Calculated properties

GaB2Sb3 (P3m1) was studied in DFT (LDA), where its calculated band-gap energy equals 0.00 eV. Zr3SiO8 (Immm) (lattice parameters set to Sn3SiO8 values) was studied in DFT-PBEsol, where its calculated band-gap energy equals 2.56 eV. Within HSE06@PBE, double perovskite MoZnBa2O6 (at 4 gigapascals) is found to have a calculated band-gap energy of 4.07 eV. zirconium monosulfide (P4/nmm) was studied in MS2, where its calculated band-gap energy equals 0.00 eV. In the lab, ZrS (NaCl type, Fm-3m) shows a band gap of 0 eV (a metal, no gap). Within PW91, Ga2Co6Mn3Si (I4/mmm) (biaxially strained by +1% in the (001) plane) is found to have a calculated band-gap energy of 0.00 eV. W2Se3Te (P3m1) (at 4 gigapascals) was studied in PBE0@PBE, where its calculated band-gap energy equals 1.66 eV. AlInP2 (P3m1) (biaxially strained by +1% in the (0001) plane) was studied in DFT-PBEsol, where its calculated band-gap energy equals 1.15 eV. Experimentally, In0.5Al0.5P (zincblende random alloy, F-43m) has a smallest direct gap of 2.6 eV (film, low-temperature optical absorption). Cd3SeTe2 (P3m1) (at 4.5 gigapascals) was studied in HSE06@PBE, where its calculated band-gap energy equals 1.19 eV. lanthanum niobate (P-4m2) was studied in DFT (LDA), where its calculated band-gap energy equals 1.31 eV. Experiment gives LaNbO4 (monoclinic fergusonite, C2/c) a band gap of 4.35 eV (powder, UV-vis diffuse reflectance). BiK3Cl6 (Fm-3m) was studied in HSE06@PBE, where its calculated band-gap energy equals 4.96 eV. Within DFT-PBEsol, V2MnCoO7 (C2) (under uniaxial strain of -3% in the [010] direction) is found to have a calculated band-gap energy of 0.00 eV. Within hybrid DFT (HSE06), a sheet of Cd2ZnCl6 (+2.4% biaxial strain in its plane) is found to have a calculated band-gap energy of 5.73 eV. InScN2 (P4/mmm) (under uniaxial strain of +3% in the [001] direction) was studied in DFT-PBE, where its calculated band-gap energy equals 0.21 eV. ScGe2SbTe5 (P3m1) was studied in PBE0, where its calculated band-gap energy equals 1.29 eV. ZnCdW2O8 (P2) (+1.6% uniaxial strain along [100]) was studied in HSE06@PBE, where its calculated band-gap energy equals 4.76 eV. Within HSEsol, Sc2Ge2Te5 (P-3m1) (uniaxial ε_[11-20] = +2.4%, ε⊥ = 0) is found to have a calculated band-gap energy of 1.04 eV.